| Formula | Symmetry | System | Theory | Mean atomic volume [Å3/atom] | measured |
|---|---|---|---|---|---|
| Li3SbO4 | P-43n | - | r2SCAN | 10.9 | Li3SbO4 (P2/c): volume = 9.49 Å³/atom (293 K, diffraction) |
| C18H12ClN3O3 | P-1 | at 2 GPa | r²SCAN+D3(BJ) | 8.9 | C18H12ClN3O3 (P-1) at ambient pressure: volume = 10.51 Å³/atom (293 K, diffraction) |
| Co2PdGeSi2 | P4/mmm | at 12 GPa | MS-PBEl | 11.5 | - |
| Ag3GeF7 | R3m | +1.5% uniaxial strain along [11-20] | SevenNet-l3i5 (machine-learned potential) | 13.9 | - |
| Co5Ag3 | P3m1 | no spin | r2SCAN | 12.8 | - |
| PtNi | R-3m | - | SevenNet-l3i5 (machine-learned potential) | 13.5 | - |
| La4ZnCdAs8 | I-42m | +0.5% uniaxial strain along [100] | PET-OMat-S (machine-learned potential) | 25.0 | - |
| ZnGa2SnN4 | Pm | - | r2SCAN | 12.5 | - |